First-principles data

Within MACE-MPA-0 (machine-learned potential), rhombohedral HfW (R3̄m) is found to have a formation energy of 0.38 eV per atom.
Within DFT-PBEsol, monoclinic MgMnTe₂ (Cm) is found to have a formation energy of -0.38 eV per atom.
monoclinic BiSbSe₃ (Cm) was studied in DFT (LDA) (remark: doubtful: it includes the strain energy of another functional's geometry), where its formation energy equals -0.25 eV per atom.
rhombohedral SnGeSb₂Te₅ (R3m) was studied in rev-vdW-DF2, where its formation energy equals -0.14 eV per atom.
In3AlP2As2 (R3m) was studied in DFT-PBEsol, where its formation energy equals -0.24 eV per atom.
CdHgZnTe3 (P3m1) was studied in DFT-PBEsol, where its formation energy equals -0.30 eV per atom.
In3GaN4 (P63mc) was studied in PBE+D2 (remark: doubtful: it includes the strain energy of another functional's geometry), where its formation energy equals -0.14 eV per atom.
Within MACE-MPA-0 (machine-learned potential), BaSrPb2O6 (Pmma) (Pmma order with 33% unlike pairs) is found to have a formation energy of -1.86 eV per atom.
tetragonal PbCaZr₂O₆ (P4/mmm) was studied in SevenNet-0 (machine-learned potential), where its formation energy equals -2.76 eV per atom.
cubic Sr₂ZrSnO₆ (Fm3̄m) was studied in DFT-PBEsol, where its formation energy equals -2.86 eV per atom.
Within MACE-MPA-0 (machine-learned potential), rhombohedral ordered In₀.₅AlGa₀.₅S₃ (R3) is found to have a formation energy of -0.73 eV per atom.
Within DFT-PBEsol, tetragonal CeIrSi₃ (I4mm) (remark: doubtful: it includes the strain energy of another functional's geometry) is found to have a formation energy of -0.87 eV per atom.
Within DFT-PBEsol, monoclinic Hf₂Ti₃NbN₆ (C2/m) is found to have a formation energy of -1.83 eV per atom.
Within DFT-r2SCAN, rhombohedral ordered PbS₀.₅Se₀.₅ (R3̄m) (remark: doubtful: it includes the strain energy of another functional's geometry) is found to have a formation energy of -0.67 eV per atom.
orthorhombic Ni₂InSb (Pmma) was studied in r²SCAN+rVV10 (remark: doubtful: it includes the strain energy of another functional's geometry), where its formation energy equals -0.21 eV per atom.
Within DFT-PBE, hexagonal Ta₂MoN₃ (P6̄2m) is found to have a formation energy of -0.90 eV per atom.
Within DFT (LDA), LiCuIBr (R3m) (remark: doubtful: it includes the strain energy of another functional's geometry) is found to have a formation energy of -0.92 eV per atom.
rhombohedral ordered Cd₀.₅Zn₀.₅O (R3m) was studied in DFT-r2SCAN, where its formation energy equals -1.34 eV per atom.
monoclinic Ge₃Bi₂Se₃Te₃ (C2/m) was studied in DFT-PBEsol, where its formation energy equals -0.16 eV per atom.
rhombohedral Ta₃MoO₆ (R3) was studied in DFT (LDA) (remark: doubtful: it includes the strain energy of another functional's geometry), where its formation energy equals -2.42 eV per atom.
Within PBE+D3(BJ), trigonal ordered NbS₀.₅Se₁.₅ (P3m1) is found to have a formation energy of -0.93 eV per atom.
Within r²SCAN+rVV10, trigonal ordered Hf₀.₆Zr₀.₄Se₂ (P3̄m1) is found to have a formation energy of -1.56 eV per atom.
Within DFT-PBE, tetragonal La₂MnN₂Cl₂ (I4/mmm) is found to have a formation energy of -1.58 eV per atom.
Within r²SCAN+D4, trigonal In₂GaPSb₂ (P3m1) is found to have a formation energy of -0.22 eV per atom.
monoclinic KFeCl₄ (P2₁/c) (in the ferromagnetic phase) was studied in DFT-PBEsol, where its formation energy equals -1.22 eV per atom.
Within DFT-PBE, trigonal AuCu₉Sn₂ (P3m1) is found to have a formation energy of 0.23 eV per atom.
cubic CaLaNi₂S₆ (Fm3̄m) was studied in PET-OMat-S (machine-learned potential), where its formation energy equals -0.86 eV per atom.
rhombohedral InTe (R3m) was studied in PBE+D3(BJ), where its formation energy equals -0.27 eV per atom. Measurements on InTe (I4/mcm) find a formation enthalpy of -71.2 kJ/mol (298.15 K, direct synthesis in a calorimetric bomb).
Cd2MnVO6 (Cmcm) was studied in PBE+U, where its formation energy equals -1.50 eV per atom.
Pb2Sn4SSe5 (Cm) was studied in DFT (LDA) (remark: doubtful: it includes the strain energy of another functional's geometry), where its formation energy equals -0.45 eV per atom.
hexagonal Ca₂BiBr (P6̄m2) was studied in DFT (LDA), where its formation energy equals -1.37 eV per atom.
Within PW91, trigonal Cr₂Nb₄C₃ (P3̄m1) (remark: doubtful: it includes the strain energy of another functional's geometry) is found to have a formation energy of -0.33 eV per atom.